r²SCAN+rVV10 predicts that CuScTe2 in P-3m1 (no spin) has an energy of formation of -0.9 eV/atom. r²SCAN gives LiGe in Cmcm, #63 a volume of 18 Å³/atom. As measured, LiGe (I41/a) has a volume of 17.23 Å³/atom (293 K, diffraction). r²SCAN predicts that YCoB₄ in Pbam, #55 has a shear modulus of 179 GPa and a Young's modulus of 414 GPa. r²SCAN gives Li₂BeGeS₄ in Pna2₁, #33 an energy of formation of -1.1 eV/atom. r²SCAN gives NaCu₃Hf₂O₆ in C2/m, #12 (temperature: 300) a lattice thermal conductivity in its best direction at 300 K by the Boltzmann equation in r2SCAN of 10.12 W/(m K), a mean lattice thermal conductivity with one isotope of each element at 300 K by the Boltzmann equation in r2SCAN of 7.01 W/(m K), a share of the heat-carrying phonons' scattering that is by four-phonon collisions at 300 K by the Boltzmann equation in r2SCAN of 20.7 %, a free path beyond which half of the heat is carried at 300 K by the Boltzmann equation in r2SCAN of 80.3 nm, a lattice thermal conductivity along a at 300 K by the Boltzmann equation in r2SCAN of 5.58 W/(m K) and a lattice thermal conductivity along b at 300 K by the Boltzmann equation in r2SCAN of 5.21 W/(m K). GGA-PBEsol gives DyCuZnAl2 in I4mm a shear modulus of 54 GPa and a Young's modulus of 136 GPa. DD-r²SCANH with spin-orbit coupling gives PtZrO₄ in Cmmm, #65 a theoretical band gap of 2.3 eV. DD-r²SCANH with spin-orbit coupling predicts that Y₄Zr₃O₁₂ in P-1, #2 has a theoretical band gap of 6.8 eV. r²SCAN predicts that IrGaSi in Aea2, #41 has an energy of formation of -0.6 eV/atom. r²SCAN predicts that DyNiGa₄ in Cmcm, #63 has a shear modulus of 53 GPa and a Young's modulus of 136 GPa. r²SCAN+rVV10 predicts that Ta₄As₃ in C2/m, #12 has a width of the hyperbolic range of photon energy of 0.00 eV, a chroma C* of 3, a lightness L* of 74, a redness a* of 1, a yellowness b* of 3 and a least plasma energy over polarisations of 1.79 eV. r²SCAN+rVV10 predicts that PbHfN₂ in R-3m, #166 has a theoretical least direct gap of 1.27 eV. r²SCAN gives the (101) surface of HoPdGa in Pnma a surface energy of 1.2 J/m2. r²SCAN+U gives MnTiGeO5 in Pnma a largest atomic moment of 4.20 μB, a magnetisation of 0.00 T and a lead of parallel spins over the best other order of -6 meV per magnetic atom. r²SCAN gives calcite-type GaBO3 in R-3c a static permittivity of 10. r²SCAN predicts that the (001) surface of Si7As5 in P2/m has a work function of 5.0 eV. r²SCAN+rVV10 predicts that NaSnS₂ in Fd-3m, #227 has a theoretical band gap of 0.0 eV. r²SCAN predicts that BaNi₂Ge in P6₃/mmc, #194 has a net moment of 0.0 μB/atom. r²SCAN+rVV10 gives Nd4O5Se in P-3m1 a shear modulus of 53 GPa and a Young's modulus of 140 GPa. r²SCAN gives Nb₆PbSi in F4₁32, #210 a net moment of 0.0 μB/atom. HSE06, with r²SCAN's spin-orbit correction predicts that HfTe2O8 in P21 (wavelength: 266, thickness: 1200, diameter: 40, bias: 3, gap: HSE06, bands: semilocal) has a theoretical band gap in the photodiode of 3.06 eV. r²SCAN gives the (010) surface of Ag5InSn in C2/c a work function of 4.5 eV. r²SCAN gives the MgZnCl₄ (011) surface in P2₁/c, #14 an ionization energy of 8.1 eV. r²SCAN+rVV10 predicts that ZrI2 in R-3m has a bulk modulus of 30 GPa. HSE gives ZnGa₂ON₂ in P3m1, #156 a theoretical band gap of 1.9 eV. r²SCAN predicts that the Nd₂Zn₆PbGe₂ (140) surface in Amm2, #38 has a surface energy of 0.9 J/m2. HSE gives BaLa₂NbN₄F in I4/mcm, #140 a theoretical least direct gap of 1.94 eV and a theoretical band gap with spin-orbit coupling of 1.94 eV. HSE gives K4ZnSeS2 in P-1 an energy of formation of -1.1 eV/atom. r²SCAN's bands fitted to HSE06's (with spin-orbit coupling) predicts that PbSnS₂ in P2₁/m, #11 (temperature: 600, bands: hse06, carriers: electrons, doping: 19) has a band gap of the bands used, in HSE06 with spin-orbit coupling of 1.08 eV. r²SCAN gives Au6SnGe3Si6P12 in R3m a bulk modulus of 93 GPa. r²SCAN+rVV10 gives KTiO(NO3)3 in P21 a theoretical band gap of 3.1 eV. r²SCAN predicts that Mo₇Re₄RuAl₂ in P4/mmm, #123 has a net moment of 0.0 μB/atom.